{"compound": "Hf2TiS3Se3", "space_group": "Cm", "system": "sheet, 1 layer", "method": "HSE06", "valence band maximum below the vacuum level [eV]": 6.14}
{"compound": "beta-AuTi3", "system": "Ag_Au, substitution level 1/8", "method": "LAK", "density of states N(E) averaged over approximately E_F ± 0.4 eV [states/eV per atom]": 0.993}
{"compound": "rock-salt TiN", "space_group": "Fm-3m", "system": "(110) surface, 5.9 Å film", "method": "MEAM (force field)", "surface energy per unit area [J/m2]": 3.22}
{"compound": "SnCdO3", "space_group": "R32", "system": "V_O^× (4-fold site), 30-atom cell, chemical potentials of the pure elements", "method": "r2SCAN", "ΔE_f [eV]": 3.85}
{"compound": "(0001)-oriented β-Sn3N4 surface", "system": "3.4 Å thick film", "method": "r2SCAN", "conduction band minimum below the vacuum level [eV]": 4.75}
{"compound": "(100)-oriented MnNbBaAs2 surface", "space_group": "I-4m2", "system": "4.0 Å thick film", "method": "PBE", "magnetization M [μB per atom]": 0.39}
{"compound": "(001)-oriented γ-CuTi surface", "system": "11.7 Å thick film", "method": "rev-vdW-DF2", "theoretical energy band gap [eV]": 0.00}
{"compound": "(100)-oriented InNi2Ti2 surface", "space_group": "P4_2/mnm", "system": "3.4 Å thick film", "method": "PBEsol", "surface energy per unit area [J/m2]": 2.13}
{"compound": "Bi2BaO4", "system": "sheet", "method": "PBE", "valence band maximum below the vacuum level [eV]": 4.84}
{"compound": "gamma-GaSe", "space_group": "R3m", "system": "sheet, 1 monolayer", "method": "HSE06@PBE", "theoretical energy band gap [eV]": 2.90, "measured": "GaSe (R3m): band gap = 2.3 eV (film, doped, 3 layers, 77 K, Scanning tunnelling spectroscopy)"}
{"compound": "2H delafossite InCuO2", "system": "V_Cu^×, 32-site supercell", "method": "PBEsol", "largest local spin magnetic moment μ_spin [Bohr magnetons]": 0.113}
{"compound": "(100)-oriented Ir2RuSi6 surface", "space_group": "I4/mmm", "system": "7.9 Å thick film", "method": "rVV10", "density of states N(E) averaged over approximately E_F ± 0.2 eV [states/eV per atom]": 0.433}